Calculated properties

Nb5MoN6 in P-6m2
functional: MACE-MPA-0 (machine-learned potential)
B0: 411 GPa

YRuBi in F-43m
functional: DFT (PBEsol)
B0: 101 GPa

ordered Sn0.25Si0.75 in P-4m2, in the unit cell of GeSi3
functional: DFT (PBE)
B0: 116 GPa

CdSnP2 in R3m
functional: PET-OMAD-S (machine-learned potential)
B0: 59 GPa

MgZnGe2O6 in Cm
functional: rigid-ion Morse (force field)
B0: 124 GPa

PtNiCu2Al4 in Pmmm
functional: PET-OMat-S (machine-learned potential)
B0: 140 GPa

Ni3Cd3S4 in Pm
functional: PET-OMat-S (machine-learned potential)
B0: 51 GPa

simple cubic Bi in Pm-3m
functional: PET-MAD-S 1.6 (machine-learned potential)
B0: 46 GPa
measured: Bi (R-3m): bulk modulus = 31.3 GPa (cast)

ordered GaTe0.5S0.5 in R-3m
functional: DFT-LDA
B0: 68 GPa

L10 PdFe
functional: DFT (PBEsol)
B0: 197 GPa

CuZn7O8 in Amm2
functional: MACE-MPA-0 (machine-learned potential)
B0: 125 GPa

MnFeTi2O6 in R3
functional: MACE-MPA-0 (machine-learned potential)
remark: not the ground state
B0: 140 GPa

Mn in Fm-3m
functional: DFT (PBEsol)
B0: 311 GPa
measured: Mn (I-43m): bulk modulus = 131 GPa (powder, X-ray diffraction in a diamond anvil cell to 42 GPa)

HfMn5O6 in P-6
functional: PET-OMat-S (machine-learned potential)
remark: not the ground state
B0: 122 GPa

In2Ga2SbBi3 in Pm
functional: MACE-MPA-0 (machine-learned potential)
B0: 22 GPa

Ti2CuAl in Pmmm
functional: EAM (force field)
remark: doubtful: it relaxed to a cell whose proportions differ from the given one's by over 8%
B0: 102 GPa

ordered Ge2.5Sn0.5N4 in Pm
functional: DFT (PBE)
B0: 143 GPa

B4NPAs2 in P-42m
functional: PET-OMat-S (machine-learned potential)
B0: 164 GPa

CoIrAgCu in P3m1
functional: MACE-MPA-0 (machine-learned potential)
B0: 151 GPa

ordered Hf0.5Zr0.5O2 in P-4m2, under an applied pressure of 20 GPa
functional: DFT (PBE)
B0: 275 GPa

CdSnAs2 in P-4m2
functional: PBE+D3(BJ)
B0: 52 GPa

zincblende GaSb in F-43m
functional: vdW-DF2
B0: 30 GPa
measured: bulk modulus = 56.1 GPa (4-coordinated)

SiC in P63/mmc
functional: PET-OMAD-S (machine-learned potential)
B0: 194 GPa
measured: SiC (β (3C), F-43m): bulk modulus = 211 GPa (298 K, from elastic constants)

Y2SSe2 in P-6m2
functional: PET-OMat-S (machine-learned potential)
B0: 56 GPa